DFT results

| Crystal | Space group | Case | experiment | Theory | Remark | Result |
|---|---|---|---|---|---|---|
| TiCa2SiO6 | P4/mmm | +0.5% uniaxial strain along [110] | - | LAK | - | E(ε) − E(0) 0.240 meV per atom; uniaxial stress (tension positive) 1.699 GPa |
| BiSbSe2Te | R3m | -1.5% biaxial strain in the (0001) plane | unstrained BiSbSe2Te (tetradymite solid solution, R-3m): band gap = 0.3 eV (77 K, scanning tunneling spectroscopy) | PBE+D3(BJ) | - | theoretical band gap 0.40 eV |
| NaCl-type SrO | - | - | band gap = 5.7 eV | GW (G0W0@PBE) | - | theoretical band gap 4.93 eV |
| AlInPSb | R3m | - | - | DFT (PBE) | - | near-Fermi-level density of states (DOS, window half-width ≈ 0.2 eV) 0.084 states/eV per atom |
| FeLiPO4 | Fdd2 | - | FeLiPO4 (Pnma): volume = 10.41 Å³/atom (293 K, diffraction) | PET-OMat-S (machine-learned potential) | - | volume 10.8 Å³ per atom |
| Hf2MgO5 | Cmcm | -2.4% uniaxial strain along [010] | - | r2SCAN meta-GGA | - | length of lattice vector a 3.976 angstrom; cell length b 10.01 angstrom; cell parameter along the c axis 10.42 angstrom; density ρ 7.386 g/cm^3; mean nearest-neighbor separation 1.998 angstrom; shortest Hf–neighbor distance in the first coordination shell 1.950 angstrom |
| Al2PAs | R3m | - | - | DFT (PBE) | - | polycrystalline shear modulus in the Voigt-Reuss-Hill approximation 43.11 GPa; Young's modulus (Voigt–Reuss–Hill average) 108.5 GPa; elastic stiffness coefficient c11 140.0 GPa; elastic stiffness coefficient c12 46.20 GPa; elastic stiffness coefficient c13 37.54 GPa |
| ScPdZn | Cmcm | - | - | r²SCAN+rVV10 | - | near-Fermi-level density of states (DOS, window half-width ≈ 0.2 eV) 0.558 states/eV per atom |
| CuCoTi2 | P4/mmm | - | - | EAM (force field) | - | elastic stiffness coefficient c44 87.71 GPa; Poisson's ratio νH in the Hill approximation 0.377; longitudinal wave velocity of the polycrystalline aggregate 5.112 km s⁻¹; transverse sound velocity vt of the polycrystalline aggregate 2.269 km s⁻¹; θD from elastic constants 313.0 K |
| Sn2S3Se | - | sheet | - | r2SCAN meta-GGA | - | theoretical lowest direct band-gap energy E_dir 1.364 eV |
| Cd5SSe4 | R3m | +3% biaxial strain in the (001) plane, other dimensions held | - | MACE-MPA-0 (machine-learned potential) | - | E(ε) − E(0) 14.52 meV per atom; average in-plane stress (tensile positive) 2.489 GPa |
| VPt3Se8 | P2/m | - | - | SevenNet-l3i5 (machine-learned potential) | doubtful: it includes the strain energy of another functional's geometry | formation energy -0.40 eV atom⁻¹ |